Computed values

[PBEsol] AlInN₂ (#8): volume = 12.8 Å³ per atom
[PBEsol] Ca₃MgGe₂ (#224): volume = 28.1 Å³ per atom
[AM05] NbTiCN (P3m1): volume = 10.7 Å³ per atom
[PET-OMAD-S (machine-learned potential)] Hf2SiGeS2 (P-4m2): volume = 16.5 Å³ per atom
[PBEsol] L12 Pt₃Ag: volume = 15.3 Å³ per atom [experimental value: volume 14.83 Å³/atom (diffraction)]
[PET-OMAD-S (machine-learned potential)] calcite (calcium carbonate): volume = 12.1 Å³ per atom [experimental value: volume 12.25 Å³/atom (295 K, diffraction)]
[r2SCAN] elemental rubidium (#229), external pressure of 2 GPa: volume = 64.6 Å³ per atom [experimental value: Rb (Im-3m) at ambient pressure: volume 88.70 Å³/atom (90 K, diffraction)]
[EAM (force field)] Ta₂Mo₃ (#166): volume = 16.5 Å³ per atom
[PBE] NaSbN₂ (#166): volume = 12.9 Å³ per atom
[PET-OMAD-S (machine-learned potential)] MgCN2 (C2/m): volume = 10.8 Å³ per atom
[PBEsol] rock-salt tantalum(IV) carbide (#225), under uniaxial strain of +1.2% in the [001] direction: volume = 11.0 Å³ per atom [experimental value: unstrained TaC (Fm-3m): volume 11.04 Å³/atom (diffraction)]
[MEAM (force field)] Pt (Fm-3m), at 1.5 GPa: volume = 15.0 Å³ per atom [experimental value: Pt (Fm-3m) at ambient pressure: volume 15.09 Å³/atom (diffraction)]
[r2SCAN] indium metal (#139): volume = 26.3 Å³ per atom [experimental value: volume 25.49 Å³/atom (diffraction)]
[PBEsol] delta-titanium(II) hydride (#225), external pressure of 4 GPa: volume = 6.8 Å³ per atom [experimental value: TiH2 (Fm-3m) at ambient pressure: volume 7.42 Å³/atom (diffraction)]
[optB88-vdW] CsCl-type TaMo: volume = 16.8 Å³ per atom
[PET-MAD-S 1.6 (machine-learned potential)] TlGaSe2 (I4/mcm): volume = 26.6 Å³ per atom [experimental value: volume 26.01 Å³/atom (diffraction)]